Simulation summary

HSE06 predicts that YCsO2 [R-3m] has a calculated band gap of 3.99 eV.

r2SCAN gives LuNdO2Br2 [P4/nmm] a density of 6.58 g/cm³ and an energy above competing phases of 30 meV/atom.

r2SCAN gives terbium dihydride [Fm-3m] (remark: 4f moments left out) a net magnetic moment of 0.00 μB/atom.

r2SCAN+rVV10 predicts that half-Heusler MgCuBi [F-43m] has a calculated band gap of 0.00 eV.

HSE06 gives ZrIn2Cl6 [Fm-3m] a calculated least direct gap of 3.86 eV.

HSE06+D3 predicts that InSbS3 [Pnma] has a volume of 22.5 Å³/atom.

r2SCAN+rVV10 predicts that B2 cesium chloride has a volume of 34.1 Å³/atom. When it is measured, the volume is 35.04 Å³/atom (diffraction).

HSE06 gives Sn2RbF5 [Cm] a calculated band gap of 2.82 eV.

r2SCAN+rVV10 predicts that HoLiS2 [R-3m] has a density of 4.94 g/cm³ and an energy above competing phases of -63 meV/atom.

r2SCAN predicts that TiRh [Cmcm] (wavelength: 633, thickness: 10) has a least plasma energy over polarisations of 1.30 eV, a reflectance at 633 nm of 54 %, a plasmonic quality −ε1/ε2 at 633 nm of 0.00, a lightness L* of 76, a redness a* of 4 and a yellowness b* of -2.

a calculation of effective masses (r2SCAN on HSE06's structure, without spin-orbit coupling) predicts that low-pressure magnesium boron nitride has a hole mass in the lightest direction of 2.21 mₑ, a holes' distance to the next band at their edge of 0.00 eV, an electrons' least distance to the next band, among the states near their edge of 0.33 eV, a holes' least distance to the next band, among the states near their edge of 0.00 eV and a mean mass of the heavier carrier in r2SCAN of 3.25 mₑ.

r2SCAN predicts that RuVAs [P-62m] has a largest atomic moment of 1.95 μB, a magnetisation of 0.00 T, a size of the spin polarisation at Fermi level of 0.0 % and a lead of parallel spins over the best other order of -53 meV per magnetic atom.

r2SCAN gives ThPd2B2C [I4/mmm] a volume of 13.2 Å³/atom.

r2SCAN+rVV10 predicts that Na2Sc2Sb2O [I4/mmm] has a formation energy of -1.55 eV/atom.

r2SCAN predicts that Mg4Ba3Ge4 [I4/mmm] has a formation energy of -0.60 eV/atom.

r2SCAN+rVV10 gives ZnTl2GeTe4 [I-42m] a lowest optical vibration at Γ of 25 cm⁻¹ and a top vibration frequency of 233 cm⁻¹.

PBEsol, at 300 K with vibrations gives Zr6MnI12 [R-3] a volume at 300 K with vibrations by PBEsol of 33.42 Å³ per atom.

r2SCAN predicts that VMnCo2 [Fm-3m] has a largest atomic moment of 3.36 μB, a magnetisation of 1.45 T, a size of the spin polarisation at Fermi level of 74 % and a lead of parallel spins over the best other order of 110 meV per magnetic atom.

DD-r2SCANH with spin-orbit coupling gives SnZrO3 [R3m] an excess of the least direct gap over the band gap by DD-r2SCANH of 0.00 eV.

r2SCAN, from the optical spectrum predicts that MoNbIn2S4 [Pmm2] has a plasma energy of the free electrons of 4.61 eV.

r2SCAN predicts that arsenolite (arsenic trioxide) [Fd-3m] has a density of 3.72 g/cm³, an energy above competing phases of -114 meV/atom and a cohesive energy of 4.11 eV/atom. Measurements on As4O6 (Fd-3m) find a density of 3.865 g/cm³ (arsenolite, X-ray density) and a cohesive energy of 4.1007 eV per atom (arsenolite, 0 K).

r2SCAN+rVV10 gives LiUO5B [P1] a calculated band gap of 2.54 eV.

Boltzmann equation in PBEsol predicts that half-Heusler NbRuSb [F-43m] (temperature: 300) has a mean lattice thermal conductivity in PBEsol at 300 K of 21.9 W/(m K).

HSE06 predicts that PbSn(CN2)2 [Pmc21] has a calculated band gap of 2.16 eV.

PBEsol gives Au2Ca [P6/mmm] (wavelength: 633, thickness: 10) a chroma C* of 23, a share of sunlight that a flat surface absorbs of 39 %, a transmittance of daylight through a film 10 nm thick of 44 %, a width of the hyperbolic range of photon energy of 0.39 eV and a contrast of the reflectance between polarisations at 633 nm of 42 points.

r2SCAN+rVV10 gives Hg5Ti3Zr [I4mm] (remark: the magnetic order is undecided) a net magnetic moment of 0.00 μB/atom.

r2SCAN predicts that Ca3CoGaO6 [R-3c] has a volume of 11.2 Å³/atom.

Boltzmann equation in PET-MAD, on a structure that the potential relaxed and DFT didn't predicts that RbAgO [I4/mmm] (temperature: 300) has a mean lattice thermal conductivity at 300 K by the Boltzmann equation in a learned potential of 1.83 W/(m K), a lattice thermal conductivity in its best direction at 300 K by the Boltzmann equation in a learned potential of 1.88 W/(m K), a lattice thermal conductivity in its worst direction at 300 K by the Boltzmann equation in a learned potential of 1.73 W/(m K), a ratio of the best direction's lattice thermal conductivity to the worst's at 300 K by the Boltzmann equation in a learned potential of 1.08, a mean lattice thermal conductivity with one isotope of each element at 300 K by the Boltzmann equation in a learned potential of 1.84 W/(m K) and a mean width of the phonons, as a share of their frequency, at 300 K by the Boltzmann equation in a learned potential of 3.0 %.

r2SCAN, for the best-conducting or the mean polarisation predicts that Y2MgCu2 [P4/mbm] has an energy of the lowest plasmon for the best-conducting or the mean polarisation of 12.58 eV.

r2SCAN+rVV10 gives In5CsTe8 [C2/m] a formation energy of -0.54 eV/atom.

r2SCAN+rVV10 gives FeGaO4H2 [Pm] a net magnetic moment of 0.00 μB/atom.

HSE06 gives NaGe2N3 [Cmc21] a calculated band gap of 4.04 eV.